PBEsol gives HfPd₄Zn intermetallic [F-43m] a bulk elastic modulus of 178 GPa.

r²SCAN predicts that Li2SiTe3 [Imm2] has a crystal density of 3.978 g/cm^3, a ⟨dNN⟩ of 2.574 Å, a lattice constant a of 4.195 Å, a lattice constant b of 13.07 Å, a c lattice constant of 6.466 Å and an average nearest-neighbor distance at the 4-coordinate Li site of 2.749 Å.

HSE06 predicts that TiNbCo₆ intermetallic [Fm-3m] (remark: doubtful: it includes the strain energy of another functional's geometry) has a formation enthalpy of 0.24 eV per atom.

r²SCAN gives HgSSnTe [P2₁/m] a formation enthalpy of -0.19 eV per atom.

PBEsol predicts that chalcopyrite MgSiN2 [I-42d] (+2.4% biaxial strain in the (001) plane) has an energy relative to the unstrained structure of 5.532 meV per atom and an average in-plane stress (tensile positive) of 3.527 GPa.

PBEsol predicts that Fe₃Ir₈ intermetallic [C2/m] has a longitudinal sound velocity vl (polycrystalline) of 5.308 km s⁻¹, a transverse acoustic velocity vT in polycrystalline form of 3.094 km s⁻¹ and a Debye temperature from elastic constants of 431.3 K.

HSE12 gives Ba₂LaNbO₆ (barium lanthanum niobium oxide) [C2/m] (+4.5% shear strain between [010] and [100]) a calculated smallest direct gap of 5.170 eV.

r²SCAN predicts that MgSe₂Te₄Zn₅ [P3m1] (+1.2% biaxial strain in the (0001) plane) has a hole effective mass mh* harmonically averaged over directions of 0.343 m_0, an energy relative to the unstrained structure of 2.322 meV per atom and an average in-plane stress (tensile positive) of 1.181 GPa.

rVV10 gives TaW3S4Se4 [Imm2] (-0.8% biaxial strain in the (010) plane) an atomic volume of 20.1 A^3/atom.

PBEsol gives rock-salt TaC [Fm-3m] (-1.6% biaxial strain in the (001) plane) an atomic volume of 10.7 A^3/atom. In experiments on unstrained TaC (Fm-3m), the volume is 11.04 Å³/atom (diffraction).

PBEsol gives Zr₃TiSe₄ (zirconium titanium selenide) [Fdd2] (-0.8% biaxial strain in the (100) plane) a calculated band gap of 0.00 eV.

PBEsol predicts that WCrSi4C6 [P3m1] has an atomic volume of 10.9 A^3/atom.